DFT results

r²SCAN gives magnesium thioaluminate (MgAl2S4) (Fd-3m, no. 227) a formation energy of -1.38 eV/atom.
r²SCAN gives SrCu2O2 (I41/amd, no. 141) a formation energy of -1.52 eV/atom.
r²SCAN gives CdBeSiSe4 (I-4, no. 82) a formation energy of -0.68 eV/atom.
r2SCAN+rVV10 gives Li2PtGa (F-43m) a formation energy of -0.67 eV/atom.
optB86b-vdW gives ZrSnSe4 (P2/m, no. 10) a formation energy of -0.80 eV/atom.
r²SCAN gives LiFeP (P4/nmm, no. 129) a formation energy of -0.60 eV/atom.
r2SCAN+rVV10 gives CsBeBN2 (Pmc21, no. 26) a formation energy of -1.04 eV/atom.
r²SCAN gives DyCoGa5 (P4/mmm) a formation energy of -0.46 eV/atom.
rev-vdW-DF2 predicts that thorium(IV) tungstate (ThW2O8) (I-4, no. 82) has a formation energy of -2.71 eV/atom. Measurements on ThW2O8 (phase not stated) find a formation enthalpy of -710.8 kcal/mol.
r2SCAN+rVV10 predicts that Rb2AgRhCl6 (P-3m1, no. 164) has a formation energy of -1.46 eV/atom.
r2SCAN+rVV10 predicts that lithium chlorate (LiClO3) (C2/m, no. 12) has a formation energy of -0.78 eV/atom. Experimentally, LiClO3 (phase not stated) has a formation enthalpy of -88.2 kcal/mol (298 K).
r2SCAN+rVV10 predicts that stumpflite (PtSb) has a formation energy of -0.42 eV/atom. In experiments on PtSb (P63/mmc), the formation enthalpy is -0.545 eV/atom (298.15 K, direct synthesis calorimetry).
r²SCAN predicts that V4GaGe2Si (I4/mcm) has a formation energy of -0.30 eV/atom.
PBE0 gives Li2WO4 (I-42d) a formation energy of -2.27 eV/atom. In experiments on Li2WO4 (R-3), the formation enthalpy is -1603 kJ/mol.
PBE gives CaScGa (I4/mmm) a formation energy of -0.37 eV/atom.
r2SCAN+rVV10 predicts that BaSrZr2O6 (Fm-3m, no. 225) has a formation energy of -3.63 eV/atom.